Computed values

Hf2 Re1 S4 Se4 Ta1 (space group C2/m, no. 12) by r2SCAN+D3(BJ) => minimum optical phonon frequency ω$_{min}$ at the Γ point (imaginary modes negative) -107.6 cm^-1
hexagonal HfB$_2$, uniaxially strained by +3% along [11$\bar{2}$0] by r²SCAN => minimum optical phonon frequency ω$_{min}$ at the Γ point (imaginary modes negative) 424.8 cm^-1
Hf1 O8 W2 (space group P$\bar{3}$m1, no. 164) by PET-OMat-S+D3(BJ) (machine-learned potential) => minimum optical phonon frequency ω$_{min}$ at the Γ point (imaginary modes negative) 39.36 cm^-1
TlSrFCl2 (space group P21/m) by r2SCAN+rVV10 => minimum optical phonon frequency ω$_{min}$ at the Γ point (imaginary modes negative) 30.15 cm^-1
N (space group P4$_2$/mnm, no. 136), under an applied pressure of 1 GPa by r2SCAN+D3(BJ) => minimum optical phonon frequency ω$_{min}$ at the Γ point (imaginary modes negative) 71.76 cm^-1
stannite Cu2ZnSiTe4 (space group I-42m), -1.2% biaxial strain in the (100) plane by PBEsol => minimum optical phonon frequency ω$_{min}$ at the Γ point (imaginary modes negative) 49.94 cm^-1
N1 Sc1 Zr1 (space group P$\bar{6}$m2, no. 187), (11$\bar{2}$0) in-plane biaxial strain of +1.5% by HSE06 => minimum optical phonon frequency ω$_{min}$ at the Γ point (imaginary modes negative) 45.75 cm^-1
Ag1 Mg4 Rh1 (space group P4/mmm, no. 123) by r²SCAN => minimum optical phonon frequency ω$_{min}$ at the Γ point (imaginary modes negative) 65.70 cm^-1
Nb4Rh4Sn3Sb (space group P-43m), +1% biaxial strain in the (111) plane, other dimensions held by PBEsol => minimum optical phonon frequency ω$_{min}$ at the Γ point (imaginary modes negative) 73.07 cm^-1
Li1 Se3 V1 (space group Cm, no. 8) by PET-MAD-S 1.6 (machine-learned potential) => minimum optical phonon frequency ω$_{min}$ at the Γ point (imaginary modes negative) 67.39 cm^-1
La3 O1 Zn1 (space group Pm$\bar{3}$m, no. 221), at the lattice parameters of MgLa$_3$O by vdW-DF2 => minimum optical phonon frequency ω$_{min}$ at the Γ point (imaginary modes negative) 77.03 cm^-1
Mg2 Nb2 O7 (space group C2/m, no. 12) by SevenNet-0 (machine-learned potential) => minimum optical phonon frequency ω$_{min}$ at the Γ point (imaginary modes negative) -26.75 cm^-1
Al1 Cu2 Ga1 O4 (space group P$\bar{6}$m2, no. 187) by r²SCAN => minimum optical phonon frequency ω$_{min}$ at the Γ point (imaginary modes negative) 36.33 cm^-1, κ$_l$,avg (300 K) 31.94 W m⁻¹ K⁻¹, c-axis lattice thermal conductivity at 300 K 39.66 W m⁻¹ K⁻¹, isotopically pure lattice thermal conductivity κ$_{pure}$ at 300 K, averaged over x, y and z 32.47 W m⁻¹ K⁻¹
Co1 Nb2 (space group I4/mcm, no. 140), (110) in-plane biaxial strain of -1.5% by r²SCAN => minimum optical phonon frequency ω$_{min}$ at the Γ point (imaginary modes negative) 127.8 cm^-1
TiTa2Mo6 (space group P-31m) by PET-OMat-S (machine-learned potential) => minimum optical phonon frequency ω$_{min}$ at the Γ point (imaginary modes negative) 109.5 cm^-1
Hf2SSe2Te (space group P3m1), +0.75% uniaxial strain along [11-20] by r2SCAN+D3(BJ) => minimum optical phonon frequency ω$_{min}$ at the Γ point (imaginary modes negative) 20.12 cm^-1
stannite ZnAg$_2$SnTe$_4$ by PBEsol => minimum optical phonon frequency ω$_{min}$ at the Γ point (imaginary modes negative) 33.61 cm^-1
Cl5 Cs2 I1 Si1 (space group I4mm, no. 107) by r²SCAN => minimum optical phonon frequency ω$_{min}$ at the Γ point (imaginary modes negative) 40.06 cm^-1, ⟨ε$_∞$⟩ 2.846, static refractive index n(0) averaged over directions 1.687, birefringence (n$_e$ − n$_o$) 0.040
half-Heusler LiZnAs (space group F-43m), at 1.5 GPa by PBEsol => minimum optical phonon frequency ω$_{min}$ at the Γ point (imaginary modes negative) 191.6 cm^-1, birefringence (n$_e$ − n$_o$) 0.000
As2 C1 Zn1 (space group R$\bar{3}$m, no. 166) by PET-MAD-S 1.6 (machine-learned potential) => minimum optical phonon frequency ω$_{min}$ at the Γ point (imaginary modes negative) 68.71 cm^-1
α-ThSi2-type LaGe$_2$, uniaxially strained by +1% along [001] by HSE06 => minimum optical phonon frequency ω$_{min}$ at the Γ point (imaginary modes negative) 61.32 cm^-1
Sr2RuGa (space group R3m), +1.5% biaxial strain in the (0001) plane by rev-vdW-DF2 => minimum optical phonon frequency ω$_{min}$ at the Γ point (imaginary modes negative) 74.49 cm^-1
smithsonite (ZnCO3) (space group R-3c), at 6 GPa by PBEsol => minimum optical phonon frequency ω$_{min}$ at the Γ point (imaginary modes negative) 147.2 cm^-1, κ$_l$,avg (300 K) 7.769 W m⁻¹ K⁻¹, lattice thermal conductivity perpendicular to the c axis at 300 K 7.570 W m⁻¹ K⁻¹, c-axis lattice thermal conductivity at 300 K 8.168 W m⁻¹ K⁻¹, isotopically pure lattice thermal conductivity κ$_{pure}$ at 300 K, averaged over x, y and z 7.921 W m⁻¹ K⁻¹; vs measured: ZnCO3 (R-3c): thermal conductivity 3.47 W/(m K) (polycrystal, 308 K, Birch-type apparatus on machined disks)
YVB4 (space group P6/mmm) by PBEsol => minimum optical phonon frequency ω$_{min}$ at the Γ point (imaginary modes negative) 220.0 cm^-1, phonon contribution to the basal-plane electrical resistivity at 300 K 8.455 μΩ-cm, e-ph resistivity at 300 K (I ∥ c) 20.08 μΩ-cm, electron-phonon coupling constant λ 0.203, average distance an electron travels between collisions at 300 K 18.03 nm
As1 Ca4 Ge1 (space group P4/mmm, no. 123) by BEEF-vdW => minimum optical phonon frequency ω$_{min}$ at the Γ point (imaginary modes negative) 78.00 cm^-1
Pb4CdSnSe6 (space group P-3m1) by PBEsol => minimum optical phonon frequency ω$_{min}$ at the Γ point (imaginary modes negative) 29.45 cm^-1
BaCu2InS4 (space group I222) by PBEsol => minimum optical phonon frequency ω$_{min}$ at the Γ point (imaginary modes negative) 62.55 cm^-1
Pt2 S3 Te1 (space group P3m1, no. 156) by rev-vdW-DF2 => minimum optical phonon frequency ω$_{min}$ at the Γ point (imaginary modes negative) 34.97 cm^-1
Ba2 La1 Nb1 O6 (space group C2/m, no. 12), uniaxially strained by -1% along [100] by PET-MAD-S 1.6 (machine-learned potential) => minimum optical phonon frequency ω$_{min}$ at the Γ point (imaginary modes negative) 48.97 cm^-1
Ge1 Mo1 O2 (space group R$\bar{3}$m, no. 166), uniaxially strained by -2% along [11$\bar{2}$0] by HSE12s => minimum optical phonon frequency ω$_{min}$ at the Γ point (imaginary modes negative) 84.55 cm^-1
FrLuTe2 (space group P63/mmc) by PBEsol => minimum optical phonon frequency ω$_{min}$ at the Γ point (imaginary modes negative) 25.68 cm^-1
Bi1 In1 O3 (space group Pna2$_1$, no. 33), (010) in-plane biaxial strain of +1% by r²SCAN => minimum optical phonon frequency ω$_{min}$ at the Γ point (imaginary modes negative) 60.11 cm^-1